At the DFT (PBEsol) level, Ta2NbVN4 (Amm2) shows a theoretical E$_{g}$ of 0.00 eV.
According to revPBE, zinc-blende indium(III) antimonide(110) surface (F$\bar{4}$3m, #216) (film thickness 9.4 Å) has a theoretical E$_{g}$ of 0.77 eV. In the lab, bulk InSb (sphalerite, F-43m) shows a band gap of 0.17 eV (300 K, direct).
According to HSE06@PBE, a 2D slab of gallium(II) sulfide (R$\bar{3}$m, #166) (1L) has a theoretical E$_{g}$ of 3.43 eV. As measured, GaS (3-layer polytype, R-3m) has a band gap of 2.55 eV (film, room-temperature photoluminescence).
According to PBE+D3(BJ), a 2D slab of Bi$_{3}$SbSeTe$_{5}$ (Cm, #8) (2 ML) has a theoretical E$_{g}$ of 0.48 eV.
At the HSE06@PBE level, Cd2In3GaO8 (R-3m) shows a theoretical E$_{g}$ of 2.33 eV.
According to r2SCAN meta-GGA, KWO3 (Pm-3m) has a theoretical E$_{g}$ of 0.00 eV.
At the PBE+rVV10L level, ordered W$_{0.5}$Mo$_{0.5}$ (Cmme, #67) shows a theoretical E$_{g}$ of 0.00 eV.
According to HSE06@PBE, HfSi$_{2}$N$_{4}$ (Pm, #6) has a theoretical E$_{g}$ of 3.60 eV.
At the PBE+D3(BJ) level, phenacite-type germanium(IV) nitride(0001) surface (film thickness 4.7 Å) shows a theoretical E$_{g}$ of 0.32 eV.
At the r2SCAN meta-GGA level, the (100) surface of V3B4 (Immm) (5.9 Å film) shows a theoretical E$_{g}$ of 0.00 eV.
According to HSE06@PBE, a 2D slab of BiSbSeTe$_{2}$ (C2/m, #12) (2 ML) has a theoretical E$_{g}$ of 0.69 eV.
At the HSE06@PBE level, InGaAlP$_{3}$(010) surface (Imm2, #44) (film thickness 5.9 Å) shows a theoretical E$_{g}$ of 1.03 eV.
According to GLLB-SC, Sc$_{2}$GaN$_{3}$ (P$\bar{3}$m1, #164) has a theoretical E$_{g}$ of 2.29 eV.
According to vdW-DF2, the (11-20) surface of InGaAlN3 (P3m1) (6.5 Å film) has a theoretical E$_{g}$ of 1.16 eV.
According to B3LYP, K$_{3}$B$_{2}$Ta$_{2}$NbO$_{12}$ (Amm2, #38) has a theoretical E$_{g}$ of 4.14 eV.
At the HSE06@PBE level, double perovskite BYNO shows a theoretical E$_{g}$ of 4.91 eV. As measured, it has a band gap of 3.8 eV (powder, diffuse reflectance).
According to DFT (PBEsol), TiNb$_{2}$Co$_{4}$Al$_{5}$ (Pm, #6) has a theoretical E$_{g}$ of 0.00 eV.
At the PBE+D3(BJ) level, In$_{3}$PAsSb(010) surface (Imm2, #44) (film thickness 8.9 Å) shows a theoretical E$_{g}$ of 0.63 eV.
At the PBE0 level, a 2D slab of Ti$_{4}$N$_{4}$Cl$_{3}$Br (Fmm2, #42) (2 ML) shows a theoretical E$_{g}$ of 2.13 eV.
At the r2SCAN meta-GGA level, a (010) film of KO3Cl (about 11 Å thick, with Se for the outermost O) shows a theoretical E$_{g}$ of 2.64 eV.
At the r2SCAN+rVV10 level, a 2D slab of 1T-Sc$_{2}$CCl$_{2}$ (P$\bar{3}$m1, #164) (1L) shows a theoretical E$_{g}$ of 1.16 eV.
According to DFT (PBEsol), WHf$_{2}$TiO$_{8}$ (C222, #21) has a theoretical E$_{g}$ of 0.00 eV.
At the DFT (PBE) level, Sn$_{3}$Ge$_{6}$SeS$_{5}$Te$_{3}$ (P31m, #157) shows a theoretical E$_{g}$ of 0.44 eV.
At the DFT (PBEsol) level, a slab model of the (001) surface of HfPdSi (≈11-Å-thick layer) shows a theoretical E$_{g}$ of 0.00 eV.